Q: What does WC give for Mo2CrRuN4 (molybdenum chromium ruthenium nitride) in P3m1 (P3m1 order with 4% unlike pairs) (remark: doubtful: it includes the strain energy of another functional's geometry)?
A: The ΔE relative to the P-3m1 ordered structure (18% unlike pairs) is 17.87 meV/atom.

Task: estimate the r²SCAN result for BaZrPd2Sb2 in P-3m1 (-3% biaxial strain in the (0001) plane).
Answer: electronic density of states near the Fermi level (within about 0.2 eV) 0.467 states/eV per atom, strain energy per atom 26.49 meV/atom and half-trace of the in-plane stress tensor (compression negative) -5.702 GPa

Q: What does rVV10 give for IrSnTe4 in P2/m?
A: The electronic density of states near the Fermi level (within about 0.2 eV) is 0.429 states/eV per atom, the isotropic shear modulus μ (Hill approximation) is 24.74 GPa, the VRH Young's modulus is 63.60 GPa, the Poisson's ratio from the Hill-averaged bulk and shear moduli is 0.286, the longitudinal acoustic velocity (polycrystalline average) is 3.238 km s⁻¹ and the aggregate shear-wave velocity VS is 1.774 km s⁻¹.

Q: What does r2SCAN+rVV10 give for V2GaC in P63/mmc (+0.5% uniaxial strain along [1-100])?
A: The atomic volume is 12 Å^3/atom.

Task: estimate the HSE06 result for V9O17 in P-1 (remark: doubtful: the cells may differ in a second way, such as a distortion that only some of them made, so their differences needn't come from the stated change).
Answer: highest spin magnetic moment among all atomic sites 1.390 μB

Q: What does r²SCAN give for M'-type lutetium tantalate (-0.75% biaxial strain in the (010) plane)?
A: The unit-cell edge length a is 5.030 Å, the lattice constant b is 5.471 Å, the cell length c is 5.212 Å, the volumetric mass density is 9.780 g/cm^3, the nearest-neighbor distance averaged over all atoms is 1.966 Å and the distance from oxygen to the closest atom in its first coordination shell is 1.872 Å.
Experimentally, LuTaO4 (M'-type fergusonite, P2/a, P2/c) has a = 5.237, b = 5.424, c = 5.058 Å (ceramic, P2/a setting, powder XRD, on the paper's own axes). Experimentally, unstrained LuTaO4 (phase not stated) has a density of 9.75 g/cm³.

Task: estimate the GGA-PBEsol result for CdTi2C (cadmium titanium carbide) in R-3m (on the lattice of MgTi2C).
Answer: electronic density of states near the Fermi level (within about 0.2 eV) 0.498 states/eV per atom and average vF 3.104 10⁵ m/s

Q: What does r²SCAN give for AuInS2 (gold indium sulfide) in Pna21?
A: The volumetric mass density is 6.274 g/cm^3, the nearest-neighbor distance averaged over all atoms is 2.365 Å, the unit-cell edge length a is 7.283 Å, the lattice constant b is 8.239 Å, the cell length c is 6.632 Å and the average distance from the Au site to its 4 nearest neighbors is 2.660 Å.

Task: estimate the PBEsol+SOC result for V3SnO8 in P2.
Answer: net spin moment 0.2 Bohr magnetons per atom

Task: estimate the HSE06 result for Lu4CGa2 in I4/mmm (remark: without LO-TO splitting).
Answer: maximum zone-center phonon frequency (no LO-TO splitting) 483 cm^-1

Q: What does SevenNet-l3i5 (machine-learned potential) give for ZrNi4S4 (zirconium nickel sulfide) in I-42m?
A: The atomic volume is 17 Å^3/atom.

Q: What does PET-OMAD-S (machine-learned potential) give for HfSn2TiS8 (hafnium tin titanium sulfide) in C2/m?
A: The compression modulus is 40 GPa.

Task: estimate the PET-OMAD-S (machine-learned potential) result for Ba4Zr3TiO12 (barium zirconium titanium oxide) in P4/mmm (at 2 GPa).
Answer: atomic volume 14 Å^3/atom

Q: What does r²SCAN give for B20 RuGe (+1.5% uniaxial strain along [001], other dimensions held)?
A: The nearest-neighbor distance averaged over all atoms is 2.457 Å, the distance from ruthenium to the closest atom in its first coordination shell is 2.457 Å and the longest Ru bond length in the first coordination shell is 2.994 Å.

Q: What does r²SCAN give for TaV2Ti2Si10 in I4/mmm?
A: The volumetric mass density is 5.375 g/cm^3, the nearest-neighbor distance averaged over all atoms is 2.566 Å, the unit-cell edge length a is 3.170 Å, the cell length c is 40.54 Å and the average distance from the Ti site to its 10 nearest neighbors is 2.699 Å.

Task: estimate the r²SCAN result for Zn7S3Se4 in Imm2.
Answer: CBM effective mass 0.15 m0

Task: estimate the PET-OMat-S (machine-learned potential) result for Nb4Mo3Ru2 intermetallic in P-3m1.
Answer: isotropic shear modulus μ (Hill approximation) 88.09 GPa, VRH Young's modulus 233.8 GPa, c11 338.9 GPa, c12 162.8 GPa, c13 177.9 GPa and c33 312.2 GPa

Task: estimate the WC result for Cs4MgCdSi2 in C2/m.
Answer: computed Eg 0.3 eV

Task: estimate the PET-OMat-S (machine-learned potential) result for Hf3C2N in P-3m1.
Answer: c44 179.8 GPa, Poisson's ratio from the Hill-averaged bulk and shear moduli 0.207, longitudinal acoustic velocity (polycrystalline average) 6.072 km s⁻¹, aggregate shear-wave velocity VS 3.689 km s⁻¹ and Debye temperature from elastic constants 526.2 K

Task: estimate the WC result for TiAu2Zn in P4/mmm (on the lattice of TiAu2Al).
Answer: electronic density of states near the Fermi level (within about 0.2 eV) 0.637 states/eV per atom, average vF 5.042 10⁵ m/s, spin polarization near the Fermi level 21.72 % and highest spin magnetic moment among all atomic sites 0.561 μB

Q: What does SevenNet-0 (machine-learned potential) give for In2Sn7 intermetallic in P-31m?
A: The formation energy is 0.0 eV atom⁻¹.

Q: What does r²SCAN give for BaLaMn2S5 (barium lanthanum manganese sulfide) in P4/mmm (+1.5% biaxial strain in the (001) plane)?
A: The net spin moment is 1.0 Bohr magnetons per atom.

Q: What does MACE-MPA-0 (machine-learned potential) give for RbCuC2 (rubidium copper carbide) in P42/mmc?
A: The atomic volume is 24 Å^3/atom.
As measured, RbCuC2 (P42/mmc) has a volume of 25.13 Å³/atom (diffraction).

Task: estimate the HSE06 result for potassium tantalate in Pm-3m (started as P4mm).
Answer: computed minimum direct band gap 4.133 eV, isotropic shear modulus μ (Hill approximation) 137.8 GPa, VRH Young's modulus 340.2 GPa, c11 469.6 GPa, c12 85.58 GPa and c44 110.0 GPa
As measured, it has a smallest direct gap of 4.15 eV (295 K, spectroscopic ellipsometry), a shear modulus of 124 GPa, a Young's modulus of 316 GPa, a C11 of 393.6 GPa, a C12 of 103 GPa (cubic, single crystal, 298 K) and a C44 of 107.1 GPa.

Task: estimate the HSE03+SOC result for Hf3Zr3PtSb2 in P-62m.
Answer: computed Eg 0.0 eV

Q: What does optB88-vdW give for Au4CuIn5 in P3m1?
A: The electronic density of states near the Fermi level (within about 0.2 eV) is 0.333 states/eV per atom.

Task: estimate the GGA-PBEsol result for nickel monosilicide in C2/m.
Answer: atomic volume 12 Å^3/atom
In experiments on NiSi (Pnma), the volume is 12.10 Å³/atom (diffraction).

Q: What does r²SCAN give for Ag3NbS3Te in R3m?
A: The CBM effective mass is 1.30 m0.

Task: estimate the HSE06 result for BaLi2GeS4 in I-42m.
Answer: computed Eg 3.2 eV
When it is measured, the band gap is 3.66 eV (powder).

Q: What does PBEsol+DMFT give for Mn2Cu9Sb in P4/mmm (at 1.5 GPa)?
A: The maximum long-time d-shell magnetic moment in the paramagnetic phase is 3.583 μB and the instantaneous d-shell moment (maximum over sites) is 3.700 μB.

Q: What does GGA-PBEsol give for Y2MnZrS6 in R3 (spins parallel)?
A: The highest spin magnetic moment among all atomic sites is 4.157 μB.

Q: What does LDA give for SnSSe in P63mc (+2% biaxial strain in the (0001) plane)?
A: The strain energy per atom is 7.819 meV/atom and the half-trace of the in-plane stress tensor (compression negative) is 2.607 GPa.